Simulation summary

ErCu4Zn (F-43m) by GGA-PBEsol => mean density of states in a window of roughly ±0.2 eV centred on EF 1.266 states/eV per atom, spin polarization near the Fermi level -61.53 %, largest local magnetic moment (spin contribution) 2.587 μB
AgNiP (#216) by HSE => mean density of states in a window of roughly ±0.2 eV centred on EF 0.473 states/eV per atom, Fermi velocity averaged over the Fermi surface 8.252 10⁵ m/s
Ba3In2Zn (#123), in the Ba3Mg2Zn lattice by HSE => mean density of states in a window of roughly ±0.2 eV centred on EF 0.713 states/eV per atom
BaSrPt2As2 (P-3m1) by DFT-LDA => mean density of states in a window of roughly ±0.2 eV centred on EF 0.703 states/eV per atom
Pt5Rh (#65) by DFT-LDA => mean density of states in a window of roughly ±0.2 eV centred on EF 1.868 states/eV per atom
BaSb2O6 (barium antimonate) (#123), under biaxial strain of +2% in the (001) plane, other dimensions fixed by r²SCAN => mean density of states in a window of roughly ±0.2 eV centred on EF 0.233 states/eV per atom, E(ε) − E(0) 13.23 meV atom⁻¹, avg. in-plane stress (+ = tension) 7.022 GPa
VRu2 (Immm), +1.6% biaxial strain in the (100) plane, other dimensions held by OFR2 => mean density of states in a window of roughly ±0.2 eV centred on EF 1.389 states/eV per atom, Fermi velocity averaged over the Fermi surface 3.177 10⁵ m/s, E(ε) − E(0) 12.91 meV atom⁻¹, avg. in-plane stress (+ = tension) 9.700 GPa
Cr3MoW2 (#38) by PBEsol+SOC => mean density of states in a window of roughly ±0.2 eV centred on EF 0.679 states/eV per atom
B1 scandium nitride, +3% strain applied along the [111] axis by WC => mean density of states in a window of roughly ±0.2 eV centred on EF 0.027 states/eV per atom
rhombohedral lanthanum ferrite, at 2.5 gigapascals by r²SCAN => mean density of states in a window of roughly ±0.2 eV centred on EF 0.226 states/eV per atom, spin polarization near the Fermi level -17.48 %, largest local magnetic moment (spin contribution) 3.992 μB [lab value: LaFeO3 (Pnma) at ambient pressure: ordered moment = 4.65 μB (for Fe, 43 K, neutron powder diffraction)]
Ag4Zn (Immm) by r²SCAN => mean density of states in a window of roughly ±0.2 eV centred on EF 0.279 states/eV per atom
A15 niobium-germanium, +3% strain applied along the [001] axis by HISS+SOC => mean density of states in a window of roughly ±0.2 eV centred on EF 0.728 states/eV per atom